Computed values

Within PET-OMAD-S (machine-learned potential), TiN (uniaxial strain ∥ [110]: +1.5%, transverse dimensions constant) (remark: without LO-TO splitting) is found to have a top zone-centre optical mode of 535 cm-1.
Within PET-OMAD-S (machine-learned potential), GeTa3C3Sn (R3m) (remark: without LO-TO splitting) is found to have a top zone-centre optical mode of 716 cm-1.
Within PET-MAD-S 1.6 (machine-learned potential), PdTe2 (P-3m1) (at 4 GPa) (remark: without LO-TO splitting) is found to have a top zone-centre optical mode of 186 cm-1.
Within PET-OMat-S+D3(BJ) (machine-learned potential), 2H-ScCuO2 (P63/mmc) (remark: without LO-TO splitting) is found to have a top zone-centre optical mode of 737 cm-1.
B2 NiAl (-2% [111] uniaxial strain) was studied in EAM (force field) (remark: without LO-TO splitting), where its top zone-centre optical mode equals 351 cm-1.
Within PET-OMAD-S (machine-learned potential), Ge3Si3N8 (P-6) (+2% biaxial strain in the (0001) plane) (remark: without LO-TO splitting) is found to have a top zone-centre optical mode of 932 cm-1.
CaMgCl4 (C2/m) (+1% uniaxial strain along [010]) was studied in PET-OMAD-S+D3(BJ) (machine-learned potential) (remark: without LO-TO splitting), where its top zone-centre optical mode equals 322 cm-1.
AlBN₂ (P3m1) was studied in PBEsol (remark: without LO-TO splitting), where its top zone-centre optical mode equals 1019 cm-1.
Within r2SCAN, Li2ThN2 (P-3) (at 3 GPa) (remark: without LO-TO splitting) is found to have a top zone-centre optical mode of 585 cm-1.
MgTe (F-43m) was studied in CHGNet 0.3.0+D3(BJ) (machine-learned potential) (remark: without LO-TO splitting), where its top zone-centre optical mode equals 163 cm-1. When MgTe (phase not stated) is measured, the zone-centre TO phonon is 235 cm⁻¹ (300 K, Raman spectroscopy).
Within PET-OMat-S+D3(BJ) (machine-learned potential), 2H-SnS₂ (P-3m1) (under +1.8% shear between [1-100] and [0001]) (remark: without LO-TO splitting) is found to have a top zone-centre optical mode of 337 cm-1. When unstrained SnS2 (P-3m1) is measured, the highest zone-centre phonon is 339 cm⁻¹ (single crystal, room-temperature far-infrared reflectivity).
Hf₂ZrS₆ (R-3) (-1% (0001) biaxial strain) was studied in SevenNet-0+D3(BJ) (machine-learned potential) (remark: without LO-TO splitting), where its top zone-centre optical mode equals 340 cm-1.